DFT results

Formula  Symmetry  System  observed  Method  Remark  Result
Sr6As3I2Cl  C2/m  -  -  MACE-MPA-0 (machine-learned potential)  -  B0 27 GPa
CaF2-type CoSi2  -  -  volume 12.87 Å³/atom (diffraction)  PBEsol  -  atomic volume 12.5 Å^3/atom
ZrCuGaAl intermetallic  Pmmm  -  -  PET-MAD-S 1.6 (machine-learned potential)  without LO-TO splitting  highest phonon wavenumber at q = 0 (without LO–TO splitting) 337 cm⁻¹
delafossite CuAlO2  R-3m  -0.8% [11-20] uniaxial strain  unstrained CuAlO2 (R-3m): static permittivity 9.3 (single crystal, in the basal plane, infrared reflectance and fringe fit)  r2SCAN+D4  -  low-frequency dielectric constant 9.0
KCO3  R-3c  -  -  HSE06  -  B0 17 GPa
Rh2CuGa  Fm-3m  on the lattice of Rh2CuSn  -  rev-vdW-DF2  -  density of states N(E) averaged over approximately EF ± 0.2 eV 1.227 states/eV per atom; Fermi velocity averaged over the Fermi surface 2.951 10⁵ m/s
CaBi2O6  P-31m  -  -  PBEsol  -  arithmetic mean of the Voigt and Reuss shear moduli 40.38 GPa; VRH Young's modulus 104.9 GPa; elastic tensor component C11 188.0 GPa; elastic tensor component C12 98.48 GPa; elastic tensor component C13 52.62 GPa
CaRhNiGa2 intermetallic  I-4m2  -  -  SevenNet-l3i5 (machine-learned potential)  -  atomic volume 18.0 Å^3/atom
TiO2  C2/m  -  TiO2 (anatase, I41/amd): band gap 3.2 eV  HSE06  -  theoretical bandgap 4.00 eV
LiCaCO3F  P-6m2  -  -  r²SCAN  -  average electron effective mass 0.73 m₀
Ta2NbWRu2 intermetallic  Cmmm  under an applied pressure of 10 GPa  -  r²SCAN  -  lattice parameter a 4.415 Å; length of lattice vector b 13.39 Å; c lattice constant 3.148 Å; density ρ 15.01 g/cm3; average nearest-neighbor distance 2.709 Å; minimum first-shell coordination distance d_min of Ta 2.708 Å
ZnHgSSe  Cc  -  -  LDA  -  average electron effective mass 0.04 m₀